| crystal | symmetry | system | theory | remark | result | observed |
|---|---|---|---|---|---|---|
| TiW6Ga | Amm2 | - | r²SCAN+SOC | - | E_f 0.03 eV/atom | - |
| BaSrNF | R3m | - | DFT (r2SCAN) | doubtful | average electron effective mass 0.38 m₀ | - |
| 6H-SiC | P6₃mc, No. 186 | -1% biaxial strain in the (10-10) plane | r²SCAN+D4 | - | volume 10.1 A^3/atom | unstrained SiC (6-layer polytype, P63mc): volume = 10.36 Å³/atom (diffraction) |
| LaAcCs₂Se₄ | P2/m, No. 10 | - | DFT (r2SCAN) | - | volume 37.8 A^3/atom | - |
| Ni₂FeTa | I4/mmm, No. 139 | - | r²SCAN+rVV10 | - | volume 12.2 A^3/atom | - |
| HfZrNiS4 | Cm | +2% biaxial strain in the (001) plane, other dimensions held | DFT (PBEsol) | - | elastic strain energy 8.841 meV/atom; mean biaxial stress (tension positive) 3.665 GPa | - |
| TiLi₂N₂ | P3̄m1, No. 164 | - | DFT (r2SCAN) | - | volume 8.8 A^3/atom | - |
| Zn₃Cd₃SeTe₅ | P3m1, No. 156 | at 1.5 GPa | r²SCAN0 | - | calculated smallest valence-to-conduction band gap at the same k-point 2.124 eV | - |
| Tl6WO12 | R-3 | on the lattice of La6WO12 | hybrid DFT (HSE06) | - | calculated band-gap energy 1.32 eV | - |
| InZn₂LaMg | I4̄m2, No. 119 | - | DFT (LDA) | - | volume 21.3 A^3/atom | - |
| GaBPSb | I2₁2₁2₁, No. 24 | - | HLE17 | - | hole eff. mass (directional harmonic avg.) 0.197 m₀ | - |
| SnBa₂O₄ | P2₁/m, No. 11 | at 4 GPa | hybrid DFT (HSE06) | - | calculated smallest valence-to-conduction band gap at the same k-point 4.575 eV | - |
| Co₂Zn₃Y | Cmmm, No. 65 | - | DFT (r2SCAN) | - | lattice constant a 4.902 Å; b 9.111 Å; c-axis lattice parameter 4.122 Å; density 7.269 g/cm³; mean nearest-neighbour (NN) spacing 2.554 Å | - |
| Al₅InP₆ | R3, No. 146 | - | PET-OMat-S (machine-learned potential) | - | E_f -0.56 eV/atom | - |
| AgLa₂Mg₃ | Pmm2, No. 25 | - | HSE03 | - | electronic density of states near the Fermi level (within about 0.4 eV) 0.731 states/eV per atom | - |
| Nb2Tl | I4/mmm | - | SevenNet-0 (machine-learned potential) | - | isotropic shear modulus μ (Hill approximation) 27.41 GPa; Hill Young's modulus E_H 75.90 GPa; elastic stiffness coefficient c11 134.5 GPa; elastic stiffness coefficient c12 117.7 GPa; elastic stiffness coefficient c13 98.13 GPa; elastic stiffness coefficient c33 111.8 GPa | - |
| Rb2VCl3F | Immm | +0.8% uniaxial strain along [001] | mBEEF | not the ground state | maximum local spin moment 2.700 μB | - |
| PbCo₂Ge₂ | P3̄m1, No. 164 | - | DFT (LDA) | - | volume 15.3 A^3/atom | - |
| Mg₂Sr₃BaSb₂As₂ | Cm, No. 8 | - | DFT (r2SCAN) | - | density 4.278 g/cm³; mean nearest-neighbour (NN) spacing 2.931 Å; lattice constant a 17.10 Å; b 4.589 Å; c-axis lattice parameter 8.333 Å; lattice angle β of the conventional cell 90.74 ° | - |
| B2 CoSi | - | -2.25% biaxial strain in the (001) plane, other dimensions held | WC | - | magnetization M 0.21 μB per atom | - |
| Sn₂Mn | P4/mmm, No. 123 | - | rSCAN | not the ground state | electronic density of states near the Fermi level (within about 0.2 eV) 0.502 states/eV per atom; Fermi-surface average of v_F 7.405 10⁵ m/s; spin polarization near E_F -17.54 %; maximum local spin moment 3.753 μB | Sn2Mn (I4/mcm): ordered moment = 2.33 μB (for Mn) |
| Pd₃Ti | I4/mmm, No. 139 | - | PET-OMat-S (machine-learned potential) | without LO-TO splitting | ω_max(Γ) 194 cm⁻¹ | - |
| TiSiO₄ | P6₃mc, No. 186 | - | DFT (r2SCAN) | without LO-TO splitting | ω_max(Γ) 1150 cm⁻¹ | - |
| Cs2K2ZnP2 | R-3m | - | DFT (PBEsol) | - | average electron effective mass 0.28 m₀ | - |
| cubic ZnTe | - | +1.5% shear strain between [001] and [110] | PBEsol+U | - | lowest ω_opt(Γ) (< 0 if imaginary) 180.8 cm⁻¹ | - |
| Zr3TiO8 | P-43m | - | DFT (PBEsol) | - | lowest ω_opt(Γ) (< 0 if imaginary) 141.6 cm⁻¹; ε_∞ (isotropic average) 5.851; directionally averaged long-wavelength refractive index 2.419; birefringence (n_e − n_o) 0.000 | - |
| Zn₂AgHf | Immm, No. 71 | - | WC | - | calculated band-gap energy 0.00 eV | - |
| NiPdSi | P4/nmm, No. 129 | - | DFT (PBEsol) | - | K_0 208 GPa | - |
| VMoCr₂N₄ | P3m1, No. 156 | +2.4% biaxial strain in the (0001) plane | HSEsol+SOC | - | electronic density of states near the Fermi level (within about 0.2 eV) 0.344 states/eV per atom; elastic strain energy 24.03 meV/atom; mean biaxial stress (tension positive) 18.24 GPa | - |
| In₄Se₃ | R3̄m, No. 166 | - | DFT (PBEsol) | - | K_0 44 GPa | - |
| ZnHgSeTe | P3m1 | - | DFT (PBEsol) | - | K_0 49 GPa | - |
| AlAuTe₂ | I4̄2d, No. 122 | - | AM05 | doubtful: the gap is so narrow that the bands may be inverted | average electron effective mass 0.04 m₀ | - |